Calculated properties

## NbMo3S8 [Pmm2], In_Mo defect (site 1 of 3), 1 out of 6
r2SCAN+D3(BJ) results
substitution energy: 5.04 eV

## NaGe2N3 [Cmc21]
DFT-PBEsol results
unit-cell parameter a: 9.886 Å
lattice constant b: 5.790 Å
lattice constant c: 5.131 Å
density: 4.756 g cm⁻³
mean NN distance: 1.915 Å
average bond length from Na to its 4 closest atoms: 2.415 Å
lab value: a = 9.866, b = 5.783, c = 5.122 Å (powder, time-of-flight neutron diffraction, on the paper's own axes)

## In2TeSe [Cm]
PBE+D3(BJ) results
average layer spacing d_avg: 8.555 Å

## MnFe2Al [R-3m], V_Al× defect, 32-atom simulation cell
DFT (LDA) results
calculated energy separation between the highest filled and lowest empty states: 0.000 eV

## Ga3PAs2 [P3m1], P_Ga× defect (site 3 of 6), 36-atom simulation cell
TASK results
net magnetic moment of the simulation cell (spin only): 0.000 μB
maximum site-projected spin moment: 0.000 μB

## wurtzite GaSb [P63mc], (10-10) surface, 11.2 Å film
PBEsol+D3(BJ) results
E_vac − E_CBM: 3.92 eV
lab value: GaSb (zinc blende, F-43m): electron affinity 4.06 eV

## BiSb3Te6 [Cm], sheet, 1 layer
PBEsol+D3 results
calculated band gap Eg: 0.83 eV
lab value: bulk BiSb3Te6 (alloy, R-3m): band gap 0.17 eV (FTIR absorption edge)

## Li4Si3GeO10 [P1]
DFT (LDA) results
remark: doubtful
direction-averaged hole mass mh (harmonic mean): 3.617 m0

## Mg8SiGe3 [Pm-3m], Si_Ge× defect, 24-site supercell, all Δμ = 0 relative to the elemental phases
SevenNet-0 (machine-learned potential) results
energy of formation: 0.52 eV

## MgCd4STe4 [Cm], (010) surface, 4.6 Å film
DFT (LDA) results
IP: 5.86 eV

## Li8CeO6 [R-3]
DFT-HSE06 results
calculated maximum bandgap in the neighbourhood of the Fermi energy: 4.672 eV
calculated energy separation between the highest filled and lowest empty states: 4.672 eV

## (11-20) Ga5As4Sb surface [R3m], 8.3 Å slab
DFT-PBE results
mean NN distance: 2.495 Å
extent of the slab's atomic coordinates along the surface normal: 7.368 Å
closest atom–atom distance: 2.457 Å

## GeBi2S2Te2 [R3m]
rVV10 results
bulk modulus B: 34 GPa

## Ga6PN5 [Cm]
SevenNet-l3i5 (machine-learned potential) results
bulk modulus B: 137 GPa

## CoAgAl2, (110) surface slab, ≈8-Å-thick layer with the outermost Al substituted by Ru, indices in the ordered crystal's lattice basis
DFT-PBEsol results
calculated band gap Eg: 0.00 eV

## MgP2SnS6, sheet
DFT-HSE06 results
calculated maximum bandgap in the neighbourhood of the Fermi energy: 2.681 eV
calculated energy separation between the highest filled and lowest empty states: 2.681 eV

## TiSn3S7Se [Cm], two-dimensional crystal, 1 ML
r2SCAN+D3(BJ) results
IP: 6.77 eV

## In2ScAlO6 [P-6m2], V_Sc× defect, 40-atom simulation cell
r2SCAN+D3(BJ)-ATM results
net magnetic moment of the simulation cell (spin only): 3 μB
maximum site-projected spin moment: 0.676 μB

## ScAl5N6 [Cm], V_N× defect (site 2 of 6), 36-atom simulation cell
DFT-PBE results
calculated maximum bandgap in the neighbourhood of the Fermi energy: 1.109 eV
calculated energy separation between the highest filled and lowest empty states: 0.288 eV

## InGaSeTe [R3m]
DFT (LDA) results
heat of formation: -0.41 eV atom⁻¹

## MgSnZn6O8 [Cm]
DFT-PBEsol results
volume per atom: 12.5 A^3/atom

## (001) scheelite-type hafnium germanate surface, 8.0 Å slab
DFT-PBE results
surface energy σ: 0.88 J m⁻²

## Fe4Co [C2/m]
MEAM (force field) results
volume per atom: 11.7 A^3/atom

## SiGe [P-6m2]
PBE0 results
calculated band gap Eg: 1.63 eV
lab value: Si0.5Ge0.5 (alloy, amorphous): optical gap 1.43 eV (film, hydrogenated a-Si,Ge:H, about 50 at.% Ge, magnetron sputtered, Tauc plot)